- LiTiPtAl (space group F-43m): GGA-PBEsol theoretical minimum vertical band gap 1.483 eV
- Ag2HgGeSSe3 (space group Cm), -0.5% biaxial strain parallel to (001): GGA-PBEsol (remark: doubtful: the gap is so narrow that the bands may be crossed or inverted) theoretical minimum vertical band gap 0.035 eV
- C (space group Fd-3m): CAM-B3LYP theoretical minimum vertical band gap 10.20 eV [experiment: smallest direct gap = 7.4 eV (diamond, 298 K)]
- La2SeF2Cl2 (space group R-3m), uniaxial strain ε = +2.4% along [1-100]: optB88-vdW theoretical minimum vertical band gap 2.591 eV
- Mg3SSe2 (space group Immm): HSE theoretical minimum vertical band gap 2.898 eV
- Zn3WN4 (space group I-42m), -3% biaxial strain parallel to (100): HSE theoretical minimum vertical band gap 3.414 eV
- CdHgZn2Se4 (space group Cm), -2% uniaxial strain along [100]: B1WC theoretical minimum vertical band gap 1.148 eV
- IrTeCl (space group P3m1): DFT-LDA theoretical minimum vertical band gap 1.288 eV
- sodium hexafluorostannate (space group P-31m): DD-RSH-CAM theoretical minimum vertical band gap 12.82 eV
- ordered Ac2Se1.5S0.5Te (space group Cm), uniaxial strain ε = +0.5% along [010]: r²SCAN theoretical minimum vertical band gap 2.730 eV
- ordered Cs0.5Rb0.5HBr2 (space group I422), lattice fixed to that of CsRbH2Cl4: PBEsol+D3 theoretical minimum vertical band gap 4.626 eV
- ordered Hg0.5Mg0.5Se0.75Te0.25 (space group P-4m2): GGA-PBEsol theoretical minimum vertical band gap 0.200 eV
- CsBrF2 (space group Pnnm), +1.5% biaxial strain in the (010) plane: DD-r²SCANH theoretical minimum vertical band gap 8.081 eV
- MoSTe (space group R3m), -1% biaxial strain parallel to (0001): HSE06+D3(BJ) theoretical minimum vertical band gap 2.000 eV
- ordered In0.2Ga0.2Al0.6N (space group R3m), +1.5% biaxial strain parallel to (0001): HSE theoretical minimum vertical band gap 2.489 eV
- kesterite CuAgZnSnS4: HSE theoretical minimum vertical band gap 1.217 eV [experiment: CuAgZnSnS4 (I-4): band gap = 1.57 eV (film, reflectance)]